DFT results

Compound; Symmetry; Case; Functional; Remark; Result; measured
wurtzite BN; -; -; LAK; -; formation energy -1.3 eV per atom; formation enthalpy -263.2 kJ/mol (powder, 298.15 K, fluorine bomb calorimetry)
PtNi₆Al; P4/mmm; -; PBE; doubtful: it includes the strain energy of another functional's geometry; formation energy -0.2 eV per atom; -
ZrNb₂; Fmmm; -; r2SCAN+SOC; -; "density of states at the Fermi level 1.522 states/eV per atom; average band velocity magnitude at E_F 4.141 10⁵ m/s"; -
cubic Sc₂O₃; -; -; PET-MAD-S 1.6 (machine-learned potential); -; atomic volume 12 Å3/atom; volume 11.80 Å³/atom (diffraction)
PtPd₂NiSi₄; Pm; -1% biaxial strain in the (010) plane; PBEsol; -; "cell length a 5.386 Å; cell parameter along the b axis 3.512 Å; lattice parameter c 5.876 Å; crystal density 8.650 g/cm^3; average distance from each atom to its closest neighbor 2.368 Å; shortest Ni nearest-neighbour distance 2.340 Å"; -
SrLaCuO4; Cmmm; -1.6% biaxial strain in the (001) plane; PBEsol; -; "electronic density of states near the Fermi level (within about 0.4 eV) 0.245 states/eV per atom; energy difference ΔE with respect to the unstrained lattice 5.357 meV per atom"; -
LiBPbO₄; I4̄; -; PBE; -; "frequency of the lowest Γ-point optical mode (negative values denote imaginary frequencies) 160.4 cm-1; average ε_∞ 4.711; direction-averaged n(0) 2.170"; -
NaNiSi₃O₈; P1̄; -; PBE+U; -; "cell length a 7.311 Å; cell parameter along the b axis 7.513 Å; lattice parameter c 7.875 Å"; -
Mo₄Al₂CN; P3̄m1; -; SevenNet-l3i5 (machine-learned potential); -; frequency of the lowest Γ-point optical mode (negative values denote imaginary frequencies) 51.34 cm-1; -
ordered K₀.₅Na₀.₅H; P4/mmm; +3% shear strain between [110] and [001]; HSE06@PBE; -; calculated smallest valence-to-conduction band gap at the same k-point 3.728 eV; -
Bi₂SSeTe; -; isolated sheet, -1.5% biaxial strain in its plane; PBEsol; doubtful; ionization potential 5.8 eV; -
InGaAl2S6; R3; -; MACE-MPA-0+D3(BJ) (machine-learned potential); -; "c44 27.17 GPa; ν_VRH 0.341; polycrystalline longitudinal sound velocity 6.053 km s⁻¹; aggregate shear-wave velocity V_S 2.972 km s⁻¹; Debye temperature from elastic constants 375.7 K"; -
NiPd2In; F-43m; at 6 GPa; PBE; -; "electronic density of states near the Fermi level (within about 0.2 eV) 0.545 states/eV per atom; average band velocity magnitude at E_F 4.958 10⁵ m/s"; -
Sr₂HfPbO₆; Pmm2; on the lattice of Sr2HfTiO6; PBEsol; -; "average distance from each atom to its closest neighbor 2.124 Å; ⟨d⟩ from the Pb site to its 6 NNs 2.029 Å"; -
TiW₃; C2/m; +1% uniaxial strain along [010]; PBEsol; -; atomic volume 16 Å3/atom; -
Ba3Zr2SnO9; Pmm2; on the lattice of Ba3Ti2SnO9; r2SCAN; -; harmonic average of the effective mass of holes over crystal directions 1.330 m₀; -
NbVO₅; Cm; +0.8% biaxial strain in the (001) plane; PBEsol; -; "distance from niobium to the furthest atom in its first coordination sphere 2.163 Å; strain along the (001) plane normal -0.712 %"; -
ZrMoSe₃Te; P3m1; -1.6% biaxial strain in the (0001) plane; LDA; -; electronic density of states near the Fermi level (within about 0.2 eV) 0.478 states/eV per atom; -
MoTe₂; -; isolated sheet, +2.4% biaxial strain in its plane; Stillinger-Weber (force field); -; frequency of the lowest Γ-point optical mode (negative values denote imaginary frequencies) 117.0 cm-1; -
ZrTi₂TaVN₅; Imm2; -4.5% uniaxial strain along [001]; PBE; -; "distance from tantalum to the furthest atom in its first coordination sphere 2.186 Å; average Poisson strain 1.338 %"; -
TiNb2N3; C2/m; Immm order; PBE; -; "cell length a 5.331 Å; cell parameter along the b axis 9.328 Å; lattice parameter c 5.337 Å; crystal density 7.333 g/cm^3; average distance from each atom to its closest neighbor 2.150 Å"; -
InB₅N₆; Cm; -; mBJ; -; CBM effective mass 0.70 m₀; -
alpha-NiS; -; +3.6% biaxial strain in the (0001) plane; r2SCAN; -; "electronic density of states near the Fermi level (within about 0.2 eV) 0.673 states/eV per atom; average band velocity magnitude at E_F 3.458 10⁵ m/s; energy difference ΔE with respect to the unstrained lattice 24.63 meV per atom; average of the two in-plane principal stresses (tension taken as positive) 8.142 GPa"; -
BaSrCaMgSi2O8; P3m1; -3% uniaxial strain along [0001]; PET-OMAD-S (machine-learned potential); -; atomic volume 12 Å3/atom; -
Sr2TiZrO6; P4/mmm; -; SCAN; -; calculated smallest valence-to-conduction band gap at the same k-point 2.590 eV; -
W2SSe3; P3m1; -; HSE06@PBE; -; calculated band gap 1.2 eV; -
HfSi₂O₆; C222; -; r2SCAN; -; atomic volume 17 Å3/atom; -
BiSbI₆; -; isolated sheet, +2% uniaxial strain along a shortest lattice vector, other dimensions held; HSE06; -; calculated smallest valence-to-conduction band gap at the same k-point 3.005 eV; -
romarchite (SnO); -; +1.6% biaxial strain in the (001) plane, other dimensions held; PBE+D3(BJ); -; "energy difference ΔE with respect to the unstrained lattice 4.093 meV per atom; average of the two in-plane principal stresses (tension taken as positive) 2.632 GPa"; -
MgSb2TiS6; R3; -; AM05; doubtful: it includes the strain energy of another functional's geometry; formation energy -0.7 eV per atom; -
Mg₅Co₉P₇; P6̄; +1% uniaxial strain along [0001]; PBE; -; atomic volume 13 Å3/atom; -
InGaZnO₄; R3m; +3% uniaxial strain along [0001]; PBE; -; calculated smallest valence-to-conduction band gap at the same k-point 1.220 eV; unstrained InGaZnO4 (R-3m): band gap 3.5 eV (single crystal)